In the lab, unstrained Mo5Si3 (I4/mcm) shows a volume of 14.17 Å³/atom (diffraction). PET-OMat-S (machine-learned potential) gives tetragonal pentamolybdenum trisilicide (No. 140) (ε_biax = +1.5% in the (110) plane) a volume of 14.7 Å³ per atom.
r²SCANh predicts that layered lithium cobalt oxide (under uniaxial strain of +4.5% in the [0001] direction) has a calculated band gap of 3.30 eV.
BLYP+SOC gives HfWN2 (P-6m2) a density of states within about 0.2 eV of the Fermi level of 0.187 states/eV per atom and a mean Fermi velocity of 2.381 10⁵ m/s.
PBE predicts that TaNb3CN3 (Pmm2) (-1% uniaxial strain along [001]) has a density of states within about 0.2 eV of the Fermi level of 0.364 states/eV per atom, an energy relative to the unstrained cell of 1.546 meV/atom and a uniaxial stress, positive in tension of -4.718 GPa.
SevenNet-l3i5 (machine-learned potential) predicts that Al3PAsSb (No. 156) has a shear modulus (Hill average) of 28.31 GPa, a Young's modulus (Hill average) of 73.43 GPa, an elastic constant C11 of 102.0 GPa, an elastic constant C12 of 39.56 GPa, an elastic constant C13 of 38.62 GPa and an elastic constant C33 of 104.6 GPa.
r²SCAN predicts that LaAgVO4 (No. 129) has a net magnetic moment of 0.00 μB per atom.
PET-OMat-S (machine-learned potential) predicts that AlVN2H (No. 187) (+2% biaxial strain in (0001), no Poisson relaxation) has an energy relative to the unstrained cell of 9.267 meV/atom and a mean in-plane stress, positive in tension of 8.073 GPa.
When FeGe2 (I4/mcm) at ambient pressure is measured, the ordered moment is 1.2 μB (for Fe). PBEsol gives iron digermanide (FeGe2) (No. 69) (at 10 gigapascals) a density of states within about 0.4 eV of the Fermi level of 0.461 states/eV per atom and a largest spin moment on one atom of 1.139 μB.
RPBE gives La2BiAlO6 (No. 123) (remark: doubtful) a density of states within about 0.2 eV of the Fermi level of 0.321 states/eV per atom.
Measurements on FeSb2 (Pnnm) find a formation enthalpy of -15.1 kJ/mol (298 K). PBEsol gives FeSb2 (I4/mcm) (remark: not the ground state) a formation energy of 0.11 eV per atom.
PBEsol gives HfSn3O8 (Cm) a volume of 14.2 Å³ per atom.
LDA predicts that IrRh2Co9 (No. 189) (ε_biax = +1.5% in the (0001) plane) has a spin polarisation near the Fermi level of -20.35 % and a largest spin moment on one atom of 1.705 μB.